DFT results

* Ta₂Ni₇Te (space group I4mm, no. 107): r2SCAN+rVV10 calculated density 10.97 g/cm^3, energy above the lowest-energy combination of other phases 16 meV per atom, cohesive energy Ec 5.66 eV per atom, density of states at the Fermi energy 0.40 per eV per atom
* BaBeTe₂ (space group I-42d, no. 122): r2SCAN elastic shear modulus 18 GPa, elastic modulus (E) 46 GPa
* TiW₅Ge₂ (space group Pmma, no. 51): r2SCAN cell volume per atom 15.6 Å3/atom
* LiAlO2 (space group I-42d), Li vacancy: r2SCAN, against HSE06's band edges acceptor level position above Ev 2.42 eV, trap depth of the deepest defect level, relative to the nearest band edge 2.42 eV
* Mn₅Ge (space group Cmmm, no. 65), (010) surface plane: RPBE (remark: relaxed again to a volume 9% smaller than its try's) DFT (RPBE) adsorption energy for O* -1.36 eV, DFT (RPBE) adsorption energy for C* 0.55 eV, RPBE adsorption energy of C relative to that of O 1.90 eV
* BaPtAs₂ (space group Cmcm, no. 63), neutral point defect Va_Ba, Ba-rich growth conditions: r2SCAN defect formation energy 4.37 eV
* SbTe₂ (space group R-3m, no. 166): r2SCAN+D4 E_f -0.05 eV per atom
* calcium metasilicate (CaSiO₃) (space group Cmcm, no. 63): r2SCAN total magnetic moment per atom 0.00 μ_B/atom
* Cs₂₀Na₂Cu₈TiNb₈MoTe₄₀ (space group C2, no. 5): HSE06 calculated band gap 1.19 eV
* CoNi₂Cu₄ (space group I4/mmm, no. 139): r2SCAN E_f 0.01 eV per atom
* sodium indate (NaInO₂) (space group R-3m, no. 166): HSE06 calculated band gap 3.59 eV; vs measured: band gap = 3.9 eV (rhombohedral delafossite, powder, diffuse reflectance spectroscopy)
* Hg(NO₃)₂ (space group P4₂/nmc, no. 137), (001) surface plane: HSE06, with the vacuum from r2SCAN+rVV10 ionization potential from the HSE06 hybrid functional 9.20 eV, E_vac − E_CBM (HSE06, most stable face) 5.24 eV
* CsBaSr₂Ge₄ (space group Pmmn, no. 59), (001) surface plane: r2SCAN workfunction 1.09 eV
* Sc₄ZrN₄ (space group R-3m, no. 166), (10-17) surface plane: r2SCAN workfunction 2.64 eV
* Al₄PS₂Br₅ (space group Cmc2₁, no. 36), point defect Va_Br: the study of a defect in DD-RSH-CAM (with r2SCAN+rVV10's lattice and size correction) distance of the deepest charge transition level from the closer band edge, calculated with DD-RSH-CAM 2.05 eV
* In₁₆Mo₇SeO₄₈ (space group Cmmm, no. 65): r2SCANh calculated band gap 2.15 eV
* CrTaMo2O10 (space group P4/n): r2SCAN+U maximum magnetic moment on an individual atom 2.35 μB, saturation magnetization 0.00 T, E(lowest non-FM order) − E(FM) -8 meV per magnetic atom
* CsAlGeO4 (space group Pna21): r2SCAN E_f -2.48 eV per atom
* Mg₂CrVN₄ (space group P2/m, no. 10), (10-1) surface plane: r2SCAN E_surf 1.15 J m⁻²
* LiAlAs₄ (space group F222, no. 22): r2SCAN+rVV10, with faces that a learned potential relaxed and DFT didn't nanoparticle formation energy ΔEf at a size of 5 nm, using slab models relaxed only with a machine-learned interatomic potential -0.222 eV per atom
* NbCl4 (space group C2/m): r2SCAN+rVV10 cell volume per atom 24.3 Å3/atom; vs measured: volume = 24.57 Å³/atom (diffraction)
* MgIn₅ (space group I4/mcm, no. 140): r2SCAN+rVV10 calculated density 6.47 g/cm^3, energy above the lowest-energy combination of other phases 36 meV per atom, cohesive energy Ec 2.53 eV per atom, density of states at the Fermi energy 0.44 per eV per atom
* Ta₆Au₅C₄ (space group P-3m1, no. 164): r2SCAN E_f -0.44 eV per atom
* Zn3Ga2Sn2SiN8 (space group Pc), (120) surface: r2SCAN (remark: may be polar) E_surf 1.67 J m⁻²
* ordered Ba₀.₅Ca₀.₅Ga₂O₄ (space group Imm2, no. 44), (011) surface plane: r2SCAN E_surf 1.23 J m⁻²
* Ta4WNi15 (space group I4/m): r2SCAN calculated density 12.45 g/cm^3, energy above the lowest-energy combination of other phases 3 meV per atom, cohesive energy Ec 5.76 eV per atom, density of states at the Fermi energy 0.34 per eV per atom
* SrLaScGeO6 (space group R3), (2-1-13) surface: r2SCAN E_surf 1.27 J m⁻²
* SrGeN₂ (space group I-42d, no. 122): r2SCAN calculated density 5.45 g/cm^3, energy above the lowest-energy combination of other phases 23 meV per atom, cohesive energy Ec 4.52 eV per atom
* KNa₁₁BiNb₃O₁₆ (space group P1, no. 1), (11-1) surface plane: r2SCAN E_surf 0.48 J m⁻²
* HfSn₂O₆ (space group P4₂/mnm, no. 136), (110) surface plane: r2SCAN E_surf 1.27 J m⁻²
* VMn8Si2B9 (space group Cmcm), (010) surface: r2SCAN E_surf 2.50 J m⁻²
* Ti2Ta2AlC3 (space group P63mc): r2SCAN bulk modulus 215 GPa